Within r2SCAN meta-GGA, NiAs-type AlAs (space group P63/mmc) (+2.4% biaxial strain in the (0001) plane, other dimensions held) is found to have a density of states N(E) averaged over approximately E_F ± 0.2 eV of 0.137 states/eV per atom, an E_strain of 13.33 meV atom⁻¹ and a mean in-plane normal stress in the tension-positive convention of 4.736 GPa. Within HSE06 hybrid DFT, LaTeBr (space group P4/nmm) (in the LaTeCl lattice) is found to have a theoretical minimum direct energy gap of 0.879 eV. Within HSE06 hybrid DFT, corundum-type V₂O₃ (space group R3̄c) ((101̄0) biaxial strain, ε = -3.6%) is found to have a maximum spin magnetic moment on a single atom of 1.633 Bohr magnetons, an E_strain of 27.80 meV atom⁻¹ and a mean in-plane normal stress in the tension-positive convention of -12.40 GPa. When unstrained V2O3 (R-3c) is measured, the ordered moment is 1.2 μB (for V). indium gallium nitride (InGa₅N₆) (space group P3m1) was studied in HSE06 hybrid DFT, where its theoretical minimum direct energy gap equals 2.037 eV. PbCdSn2Se4 (space group P2/m) (+1.6% biaxial strain in the (001) plane, other dimensions held) was studied in r2SCAN meta-GGA, where its E_strain equals 5.080 meV atom⁻¹ and its mean in-plane normal stress in the tension-positive convention equals 1.837 GPa. Within BEEF-vdW, TaPt intermetallic (space group P4/mmm) (remark: without LO-TO splitting) is found to have a highest optical phonon frequency at Γ of 155 cm^-1. Within r²SCAN+SOC, Y₂Zn₆Mg intermetallic (space group P3̄m1) (remark: doubtful: it includes the strain energy of another functional's geometry) is found to have a formation energy per atom of -0.30 eV atom⁻¹. Na₂ScInI₄Br₂ (space group P1̄) was studied in SevenNet-l3i5 (machine-learned potential), where its V/N equals 39.0 A^3/atom. Pt10PbGe (space group P-1) was studied in MACE-MPA-0 (machine-learned potential), where its formation energy per atom equals -0.07 eV atom⁻¹. Pt3Mg (space group Pm-3m) was studied in PET-OMat-S (machine-learned potential), where its V/N equals 15.5 A^3/atom. Experiment gives Pt3Mg (P4/mmm) a volume of 14.00 Å³/atom (diffraction). GaBP₂ (space group P4̄m2) was studied in optPBE-vdW (remark: without LO-TO splitting), where its highest optical phonon frequency at Γ equals 655 cm^-1. Within r2SCAN meta-GGA, ordered PbGe₀.₅Sn₀.₅ (space group Pmm2) (external pressure of 3 GPa) is found to have a theoretical band-gap energy of 0.00 eV. MgPt₂In intermetallic (space group I4/mmm) ((001) biaxial strain, ε = +3%) was studied in HSE06 hybrid DFT (remark: without LO-TO splitting), where its highest optical phonon frequency at Γ equals 269 cm^-1. Within HSE06 hybrid DFT, BaMgAl intermetallic (space group I4/mmm) is found to have a lowest zone-centre optic mode frequency (negative when imaginary) of 69.83 cm^-1. 1T-SnSe₂ (+3% (0001) biaxial strain, out-of-plane dimension fixed) was studied in HSE06+D3(BJ), where its theoretical band-gap energy equals 1.25 eV. Experiment gives unstrained SnSe2 (P-3m1) a band gap of 1.03 eV. Within DFT (PBEsol), SbCrF6 (space group R-3) (remark: doubtful: two programs disagree under PBEsol) is found to have a V/N of 15.1 A^3/atom.